Formula & Space group & System & Functional & ΔE_f [eV per atom] & measured \\
\hline
CaSO4 & I41/amd & - & DFT (r2SCAN) & -2.38 & CaSO4 (Cmcm): formation enthalpy -1434 kJ/mol (high-temperature oxide melt solution calorimetry) \\
Hg2NpO4 & P-1 & - & r2SCAN+rVV10 & -1.83 & - \\
Y13Co2 & C2/m & - & DFT (r2SCAN) & 0.02 & - \\
Y2ZrN3 & I4/mmm & - & DFT (r2SCAN) & -1.94 & - \\
GeS2 & I-42d & - & hybrid DFT (HSE06) & -0.38 & GeS2 (phase not stated): formation enthalpy -125.4 kJ/mol (298 K) \\
InAl2P3 & Cc & - & r2SCAN+rVV10 & -0.60 & - \\
TiMn2Al5 & I4/mmm & - & DFT (r2SCAN) & -0.39 & - \\
SrMgCu4 & F-43m & - & DFT (r2SCAN) & -0.01 & - \\
Ca2MgAg3 & P63/mmc & - & DFT (r2SCAN) & -0.25 & - \\
TlAuO2 & R-3m & - & DFT (r2SCAN) & -0.50 & - \\
Ag2ZnSiSe4 & I-4 & - & DFT (r2SCAN) & -0.47 & - \\
HgZn2Se2S & Cmc21 & - & r2SCAN+rVV10 & -0.64 & - \\
Hf15Ti16CoAl16 & P-3m1 & - & DFT (r2SCAN) & -0.33 & - \\
Gd5Pd2Sb & I4/mcm & - & DFT (r2SCAN) & -0.78 & - \\
Cd32GaSe8S24 & Cm & nonmagnetic calculation & r2SCAN+rVV10 & -0.72 & - \\
Ir2BeAl & Fm-3m & - & DFT (r2SCAN) & -0.82 & - \\
Ti4CN & Imma & - & DFT (r2SCAN) & -1.07 & - \\
Lu2(HPO3)3 & Pnma & - & DFT (r2SCAN) & -2.39 & - \\
Fe2Si3 & P-3m1 & - & DFT (PBEsol) & -0.50 & - \\
half-Heusler ZrIrSb & - & - & DFT (r2SCAN) & -1.11 & - \\
MnCo5Ga6 & Immm & - & DFT (r2SCAN) & -0.17 & - \\
HfTeSe4 & Cmc21 & - & r2SCAN+D4 & -0.76 & - \\
Ni2Fe3Nb(PO4)6 & R3 & - & r2SCAN+U & -2.26 & - \\
Cu2InAlSe2S2 & P1 & - & r2SCAN+rVV10 & -0.72 & - \\